Task: estimate the GGA-PBE result for Zr2LaRbO6 (Amm2, No. 38) (lattice fixed to that of KLaZr2O6).
Answer: mean NN distance 2.201 Å and average Rb-site bond length (20 nearest neighbors) 3.291 Å

Task: estimate the HSE06@PBE result for Hf2BaSrO6 (P4/mmm, No. 123).
Answer: calculated minimum direct band gap 5.714 eV

Q: What does PBE+U give for VBiZn4O8 (C2/m, No. 12)?
A: The formation energy is -1.79 eV atom⁻¹.

Task: estimate the MACE-MPA-0 (machine-learned potential) result for TiHfSrBaO6 (F-43m, No. 216) ((001)-plane biaxial strain: -2.25%).
Answer: V/N 13.2 A^3/atom

Task: estimate the GGA-PBE result for Nb3AsP2 (Imm2, No. 44).
Answer: formation energy -0.91 eV atom⁻¹

Task: estimate the GGA-PBEsol result for 33R-SiC (R3m, No. 160) (+1.6% uniaxial deformation along [0001]).
Answer: CBM effective mass 0.49 m_e
Experiment gives unstrained SiC (alpha, wurtzite, P63mc) an electron mass of 0.6 m_e (300 K).

Q: What does rev-vdW-DF2 give for GaBN2 (P-6m2, No. 187)?
A: The wavenumber of the lowest-lying optical phonon at the Brillouin zone centre (negative if imaginary) is -189.6 cm^-1.

Q: What does r²SCAN give for Mn2YGeC (Cmcm, No. 63) (alternating spin-up and spin-down (100) planes)?
A: The D(E) averaged from about 0.4 eV below to about 0.4 eV above EF is 0.490 states/eV per atom and the maximum site-projected spin moment is 2.436 Bohr magnetons.

Task: estimate the GGA-PBE result for ordered Hf0.5Ti0.5Si (P21/m, No. 11) ((100)-plane biaxial strain: +2%).
Answer: longest Si bond length in the first coordination shell 2.862 Å and strain component in the direction normal to (100) -1.043 %

Q: What does DFT-LDA give for an isolated sheet of ZrS2 (uniaxial ε = +0.75% along the shortest lattice translation)?
A: The calculated energy gap is 0.96 eV.

Q: What does r²SCAN give for HfWN2 (P-6m2) (+4.5% biaxial strain in the (0001) plane)?
A: The D(E) averaged from about 0.2 eV below to about 0.2 eV above EF is 0.373 states/eV per atom, the mean Fermi velocity ⟨vF⟩ is 3.531 10⁵ m/s, the strain-induced change in total energy is 73.58 meV atom⁻¹ and the average in-plane stress (tensile positive) is 22.26 GPa.

Task: estimate the GGA-PBEsol result for GaAl2In2Y3N8 (Cm, No. 8) (uniaxially strained by +2.4% along [100], zero transverse strain).
Answer: CBM effective mass 0.55 m_e

Task: estimate the PBE+D3(BJ) result for ScSbTe3 (Cm, No. 8) (pressure: 1 GPa).
Answer: unit-cell parameter a 13.84 Å, lattice parameter b 3.984 Å, c 10.06 Å, volumetric mass density 6.601 g/cm³ and mean NN distance 2.924 Å

Task: estimate the GGA-PBEsol result for MoRe6Co (P-6m2).
Answer: formation energy 0.06 eV atom⁻¹

Q: What does r²SCAN give for CdCN2 (R-3m, No. 166)?
A: The wavenumber of the lowest-lying optical phonon at the Brillouin zone centre (negative if imaginary) is 197.2 cm^-1.

Q: What does GGA-PBEsol give for ordered Ga0.5Al0.5N (P3m1, No. 156)?
A: The hole conductivity effective mass (directional harmonic mean) is 0.662 m_e.

Task: estimate the WC result for In2AlN3 (P3m1) (-2% biaxial strain in the (10-10) plane).
Answer: calculated energy gap 0.28 eV

Q: What does PET-MAD-S 1.6 (machine-learned potential) give for Si4C3Ge (Pm, No. 6) (+2% equibiaxial strain in (001), other strain components zero)?
A: The strain-induced change in total energy is 12.59 meV atom⁻¹ and the average in-plane stress (tensile positive) is 7.658 GPa.

Q: What does GGA-PBE give for TiZrHf2N4 (R3m, No. 160) (+1% uniaxial deformation along [11-20])?
A: The calculated energy gap is 0.00 eV.

Q: What does PET-OMat-S (machine-learned potential) give for AgPdPtCo (Pmmm, No. 47) (remark: without LO-TO splitting)?
A: The maximum zone-center phonon frequency (no LO-TO splitting) is 209 cm^-1.

Q: What does GGA-PBEsol give for MoWTi2Si4 (Pmm2, No. 25) ((001)-plane biaxial strain: +1.5%)?
A: The longest W bond length in the first coordination shell is 3.095 Å and the strain component in the direction normal to (001) is -1.531 %.

Task: estimate the GGA-PBE result for Ga4PAsSb2 (P1) (P1 order with 58% unlike pairs).
Answer: energy per atom referenced to the Cm-ordered phase with 46% unlike pairs -13.75 meV atom⁻¹

Task: estimate the GGA-PBE result for SnGe2Se3 (Cm, No. 8).
Answer: V/N 25.4 A^3/atom

Q: What does PBE0@PBE give for tetragonal Zn3P2 ((100)-plane biaxial strain: -2%)?
A: The calculated minimum direct band gap is 1.523 eV.
In the lab, unstrained Zn3P2 (tetragonal, P42/nmc) shows a band gap of 1.5 eV (direct).

Q: What does SevenNet-l3i5 (machine-learned potential) give for alpha-GaPO4 (pressure: 4 GPa)?
A: The V/N is 12.4 A^3/atom.
In the lab, GaPO4 (P3121) at ambient pressure shows a volume of 12.74 Å³/atom (293 K, diffraction).

Q: What does GFN1-xTB (tight binding) give for an isolated sheet of ordered MoS1.5Se0.5 (uniaxially strained by +1.5% along a shortest lattice vector, transverse dimensions unchanged)?
A: The calculated energy gap is 1.13 eV.

Q: What does GGA-PBE give for Sr2ZnMoO6 (Fm-3m)?
A: The calculated minimum direct band gap is 2.352 eV.

Task: estimate the DFT-LDA result for antiperovskite AlGd3C (+1% equibiaxial strain in (001), other strain components zero).
Answer: maximum site-projected spin moment 6.953 Bohr magnetons

Task: estimate the GGA-PBE result for Ge2HfZrO6 (R3m, No. 160) (pressure: 6 GPa).
Answer: CBM effective mass 0.67 m_e

Q: What does PBE+D3(BJ) give for AlGa2N3 (Cc, No. 9) (remark: doubtful: it includes the strain energy of another functional's geometry)?
A: The formation energy is -0.86 eV atom⁻¹.

Task: estimate the PET-OMat-S (machine-learned potential) result for Si2CGe (R3m).
Answer: V/N 15.3 A^3/atom

Q: What does DFT-LDA give for TlInCo4 (P-6m2, No. 187) (pressure: 4 GPa)?
A: The change in cell volume is -2.128 %.